crystal & symmetry & system & functional & remark & highest-frequency Γ mode without LO–TO splitting [1/cm] & experiment \\
\hline
Zr3Mo2 & R-3m, rhombohedral & - & PBEsol & without LO-TO splitting & 210 & - \\
Ba2SrO3 & Immm, orthorhombic & - & PBEsol+D3(BJ) & without LO-TO splitting & 344 & - \\
post-perovskite MgGeO3 & Cmcm & +0.5% biaxial strain in the (100) plane & r2SCAN & without LO-TO splitting & 741 & unstrained MgGeO3 (R-3): highest zone-centre phonon = 719 cm⁻¹ (powder, 293 K, Raman spectroscopy) \\
HfSiO4 & I41/amd & - & SevenNet-l3i5 (machine-learned potential) & without LO-TO splitting & 966 & highest zone-centre phonon = 1018 cm⁻¹ (Raman spectroscopy) \\
CdHg2ZnS4 & Cm, monoclinic & - & Stillinger-Weber (force field) & without LO-TO splitting & 423 & - \\
LiScRhSb & F-43m, cubic & - & PET-OMAD-S (machine-learned potential) & without LO-TO splitting & 366 & - \\
NbSbS & Immm, orthorhombic & - & r2SCAN & without LO-TO splitting & 302 & - \\
MgLaPd2Al & I-4m2, tetragonal & - & PET-OMat-S (machine-learned potential) & without LO-TO splitting & 292 & - \\
ScRhPt2 & P4/mmm, tetragonal & -1% uniaxial strain along [100] & PET-OMat-S (machine-learned potential) & without LO-TO splitting & 234 & - \\
RuCu8 & I4/mmm, tetragonal & at 6 GPa & PET-MAD-S 1.6 (machine-learned potential) & without LO-TO splitting & 248 & - \\
In2Al5As4Bi3 & R3m, rhombohedral & -1.6% uniaxial strain along [1-100] & MACE-MPA-0 (machine-learned potential) & without LO-TO splitting & 343 & - \\
BiSb3S4Te2 & Cm, monoclinic & +2% uniaxial strain along [010] & r²SCAN+D3(BJ) & without LO-TO splitting & 262 & - \\
BeCdSe2 & Cm, monoclinic & at 1 GPa & r2SCAN & without LO-TO splitting & 505 & - \\
Sr2ZnO2Br2 & C2/m, monoclinic & -0.5% biaxial strain in the (100) plane & PBEsol & without LO-TO splitting & 686 & - \\
pyrite-type SnO2 & - & +0.5% uniaxial strain along [111] & r2SCAN & without LO-TO splitting & 654 & unstrained SnO2 (rutile, P42/mnm): highest zone-centre phonon = 776 cm⁻¹ (single crystal, B2g, Raman) \\
Sc2Hf2O7 & C2/m, monoclinic & - & r2SCAN & without LO-TO splitting & 924 & - \\
Ge2SSe3 & C2, monoclinic & - & PBEsol & without LO-TO splitting & 361 & - \\
TiMo7 & P4/mmm & -3% biaxial strain in the (001) plane & HSE06 & without LO-TO splitting & 334 & - \\
LiHSe & Ama2, orthorhombic & - & optPBE-vdW & without LO-TO splitting & 2275 & - \\
MgCdZn2S4 & P-42m, tetragonal & - & r2SCAN & without LO-TO splitting & 357 & - \\
Ni4Au & R-3m & at 8 GPa & r2SCAN & without LO-TO splitting & 306 & - \\
BAl5N4P2 & P3m1, trigonal & - & PET-MAD-S 1.6 (machine-learned potential) & without LO-TO splitting & 834 & - \\
WMo8 & I4/mmm, tetragonal & - & PET-MAD-S 1.6 (machine-learned potential) & without LO-TO splitting & 231 & - \\
MgPd2As & Fm-3m, cubic & - & LDA & without LO-TO splitting & 265 & - \\
Ta2Nb2C3 & R3m, rhombohedral & - & PET-MAD-S 1.6 (machine-learned potential) & without LO-TO splitting & 659 & - \\
InAl2NAs2 & P3m1, trigonal & - & vdW-DF3-opt2 & without LO-TO splitting & 664 & - \\
Pb2GeSn & P3m1, trigonal & - & PET-OMAD-S (machine-learned potential) & without LO-TO splitting & 173 & - \\
SnGeO2 & P4/nmm, tetragonal & +2% uniaxial strain along [100] & rVV10 & without LO-TO splitting & 506 & - \\
Cs3LaLu2S6 & Cm, monoclinic & - & r2SCAN & without LO-TO splitting & 270 & - \\
GaB4As4Sb & Imm2, orthorhombic & - & r2SCAN & without LO-TO splitting & 672 & - \\
CaCuNiGa2 & I-4m2 & - & HSEsol & without LO-TO splitting & 246 & - \\
VReP2 & P-3m1 & - & PET-OMat-S (machine-learned potential) & without LO-TO splitting & 437 & - \\